{"compound": "TaS", "space_group": "Pnma, No. 62", "system": "on the lattice of VS", "method": "GGA-PBE", "⟨dNN⟩ [angstrom]": 2.393, "avg. NN distance at the Ta site (6 neighbors) [angstrom]": 2.422}
{"compound": "MnVLa₂S₆", "space_group": "Fm3̄m, No. 225", "method": "GGA-PBEsol", "remark": "not the ground state", "atomic volume [Å3/atom]": 19}
{"compound": "LuOs2Si2", "space_group": "I4/mmm", "method": "r²SCAN", "electronic density of states near the Fermi level (within about 0.2 eV) [states/eV per atom]": 0.553}
{"compound": "Ni₃NaO₂F₆", "space_group": "P2₁/c, No. 14", "method": "PBE+U", "magnetic moment [Bohr magnetons per atom]": 0.6}
{"compound": "rhombohedral Sb", "space_group": "R3̄m, No. 166", "system": "at 4 GPa", "method": "GGA-PBEsol", "remark": "doubtful", "electronic density of states near the Fermi level (within about 0.2 eV) [states/eV per atom]": 0.113}
{"compound": "Te2Se7", "space_group": "P1", "method": "GGA-PBEsol", "distance from selenium to the furthest atom in its first coordination sphere [angstrom]": 2.653}
{"compound": "antiferroelectric orthorhombic HfPbO₃", "system": "+1% uniaxial strain along [010]", "method": "GGA-PBE", "lattice constant a [angstrom]": 5.879, "unit-cell parameter b [angstrom]": 11.89, "lattice constant c [angstrom]": 8.217, "mass density [g/cm^3]": 10.03, "⟨dNN⟩ [angstrom]": 2.167, "minimum distance from Hf to its nearest neighbors [angstrom]": 2.051, "lab value": "HfPbO3 (Pbam): a = 5.84, b = 11.7, c = 8.19 Å (single crystal, 295 K, single-crystal X-ray diffraction, on the paper's own axes)"}
{"compound": "Cu₂AgNi", "space_group": "P2/m, No. 10", "method": "PET-OMat-S (machine-learned potential)", "formation energy per atom [eV per atom]": 0.1}
{"compound": "antiperovskite GaCr₃N", "space_group": "Pm3̄m, No. 221", "method": "GGA-PBEsol", "atomic volume [Å3/atom]": 11}
{"compound": "ordered TaWSe₃.₅Te₀.₅", "space_group": "P3m1, No. 156", "method": "PBE+D3(BJ)", "lattice constant a [angstrom]": 3.380, "lattice constant c [angstrom]": 25.61, "mass density [g/cm^3]": 9.239, "⟨dNN⟩ [angstrom]": 2.582}
{"compound": "ordered In₀.₅Ga₀.₅As₀.₈₇₅Sb₀.₁₂₅", "space_group": "Amm2, No. 38", "method": "GGA-PBE", "remark": "doubtful: it includes the strain energy of another functional's geometry", "formation energy per atom [eV per atom]": -0.2}
{"compound": "Ru₂ScY₄Mg", "space_group": "R3̄m, No. 166", "method": "PET-OMat-S (machine-learned potential)", "second-order elastic constant C44 [GPa]": 11.50, "VRH Poisson's ratio": 0.421, "polycrystalline P-wave velocity [km s⁻¹]": 3.839, "vt (polycrystal) [km s⁻¹]": 1.414, "θD from the mean sound velocity [K]": 168.5}
{"compound": "NiAs-type BeTe", "method": "WC", "electronic density of states near the Fermi level (within about 0.2 eV) [states/eV per atom]": 0.152, "Fermi velocity averaged over the Fermi surface [10⁵ m/s]": 5.815}
{"compound": "layered perovskite Sr2RuO4", "space_group": "I4/mmm", "system": "-0.8% biaxial strain in the (001) plane", "method": "SevenNet-l3i5 (machine-learned potential)", "atomic volume [Å3/atom]": 14, "lab value": "unstrained Sr2RuO4 (I4/mmm): volume 13.60 Å³/atom (diffraction)"}
{"compound": "ordered Mg₀.₂₅Cd₀.₇₅S₀.₅Se₀.₅", "space_group": "Amm2, No. 38", "system": "+2.4% biaxial strain in the (010) plane, other dimensions held", "method": "GGA-PBEsol", "electron effective mass m* [m₀]": 0.11}
{"compound": "ordered Ge₀.₅Si₀.₅C", "space_group": "P6̄m2, No. 187", "system": "+0.5% uniaxial strain along [0001]", "method": "PBE+D3(BJ)", "atomic volume [Å3/atom]": 15}
{"compound": "Ta₂YLaO₈", "space_group": "P2, No. 3", "method": "GGA-PBE", "mh* (harmonic average over directions) [m₀]": 2.304}
{"compound": "ordered Ge₀.₅Sn₂.₅N₄", "space_group": "I4̄, No. 82", "method": "PET-OMat-S (machine-learned potential)", "Voigt–Reuss–Hill shear modulus [GPa]": 45.00, "Hill Young's modulus EH [GPa]": 115.7, "second-order elastic constant C11 [GPa]": 116.1, "second-order elastic constant C12 [GPa]": 84.27, "second-order elastic constant C13 [GPa]": 72.24, "second-order elastic constant C33 [GPa]": 120.3}
{"compound": "AgHgFeF6", "space_group": "P-31c", "method": "PBE+U", "maximum spin magnetic moment on a single atom [Bohr magnetons]": 4.410}
{"compound": "orthorhombic NaH₂N", "method": "mBJ", "remark": "doubtful", "mh* (harmonic average over directions) [m₀]": 3.572}
{"compound": "GaSn", "space_group": "Imm2", "method": "GGA-PBE", "lattice constant a [angstrom]": 5.478, "unit-cell parameter b [angstrom]": 16.68, "lattice constant c [angstrom]": 3.138, "mass density [g/cm^3]": 6.546, "⟨dNN⟩ [angstrom]": 2.841, "minimum distance from Ga to its nearest neighbors [angstrom]": 2.731}
{"compound": "vacancy-ordered double perovskite SnCs₂Cl₆", "method": "LDA", "wavenumber of the lowest-lying optical phonon at the Brillouin zone centre (negative if imaginary) [cm-1]": 59.97}
{"compound": "rock-salt HfC", "space_group": "Fm-3m", "system": "at 15 GPa", "method": "GGA-PBE", "electronic density of states near the Fermi level (within about 0.2 eV) [states/eV per atom]": 0.132}
{"compound": "VCoGe", "space_group": "P63/mmc", "method": "GGA-PBEsol", "electronic density of states near the Fermi level (within about 0.2 eV) [states/eV per atom]": 1.020}
{"compound": "hexagonal CdTe", "method": "GGA-PBEsol", "atomic volume [Å3/atom]": 34, "lab value": "CdTe (F-43m): volume 34.01 Å³/atom (diffraction)"}
{"compound": "Pd₅PtFe₆", "space_group": "P4/mmm, No. 123", "method": "GGA-PBE", "lattice constant a [angstrom]": 2.708, "lattice constant c [angstrom]": 22.66, "mass density [g/cm^3]": 10.62, "⟨dNN⟩ [angstrom]": 2.687, "minimum distance from Pt to its nearest neighbors [angstrom]": 2.691, "distance from platinum to the furthest atom in its first coordination sphere [angstrom]": 2.708}
{"compound": "AlGaO₃", "space_group": "R3c, No. 161", "system": "+1.5% biaxial strain in the (10-10) plane", "method": "PET-OMAD-S (machine-learned potential)", "atomic volume [Å3/atom]": 9}
{"compound": "ordered TiS₁.₇₅Se₀.₂₅", "space_group": "R3m, No. 160", "method": "GGA-PBE", "bulk modulus B0 [GPa]": 43}
{"compound": "Mg2Co", "space_group": "P6222", "method": "EAM (force field)", "remark": "doubtful: it relaxed to a cell whose proportions differ from the given one's by over 8%", "second-order elastic constant C44 [GPa]": 16.12, "VRH Poisson's ratio": 0.366, "polycrystalline P-wave velocity [km s⁻¹]": 5.450, "vt (polycrystal) [km s⁻¹]": 2.506, "θD from the mean sound velocity [K]": 314.4}
{"compound": "HfSiC₂", "space_group": "P6₃mc, No. 186", "method": "GGA-PBE", "electron effective mass m* [m₀]": 0.51}
{"compound": "InGa3Al2P2As4", "space_group": "P1", "method": "GGA-PBE", "electron effective mass m* [m₀]": 0.08}
{"compound": "Ga₄As₃Bi", "space_group": "Pmm2, No. 25", "method": "GGA-PBEsol", "atomic volume [Å3/atom]": 25}